Computed values

Within HSE, Cs5K3S2Se2 (Cm) (-2.4% axial strain in the [100] direction) is found to have a calculated smallest direct gap of 2.886 eV.
Within CAM-B3LYP, 1T-HfSe2 (-0.5% axial strain in the [11-20] direction) is found to have a calculated smallest direct gap of 4.763 eV. Experiment gives unstrained HfSe2 (1T, P-3m1) a smallest direct gap of 2.02 eV (reflectivity).
Mg2Cd2ZnSe5 (Imm2) was studied in HSE, where its calculated smallest direct gap equals 2.366 eV.
MgZn4O5 (I-4m2) was studied in N12-SX, where its calculated smallest direct gap equals 2.938 eV. In experiments on Zn0.8Mg0.2O (alloy, Fm-3m), the smallest direct gap is 4.73 eV (film, abstract says band gap).
Within WC, TlLaTe2 (R3m) is found to have a calculated smallest direct gap of 1.807 eV.
MgCd2S3 (I-4m2) (+1% uniaxial strain along [001]) was studied in HSE, where its calculated smallest direct gap equals 2.751 eV.
Within r²SCAN, K2TlVSe4 (I-42m) (uniaxial [001] strain of +2%, laterally clamped) is found to have a calculated smallest direct gap of 1.452 eV.
Within HSE, LiSnF3 (R3m) is found to have a calculated smallest direct gap of 5.139 eV.
Li2PbGeCl6 (R3) was studied in HSE, where its calculated smallest direct gap equals 4.883 eV.
anatase-type SnO2 was studied in HSE, where its calculated smallest direct gap equals 3.939 eV and its energy relative to the Cc structure equals -313.8 meV/atom. Measurements on SnO2 (tetragonal, P42/mnm) find a band gap of 3.6 eV.
Within GGA-PBEsol, LiAg2Ga3O6 (C2/m) is found to have a calculated smallest direct gap of 1.247 eV.
InGa4PAs4 (R3m) (+0.75% biaxial strain parallel to (0001)) was studied in r2SCAN+D4, where its calculated smallest direct gap equals 0.575 eV.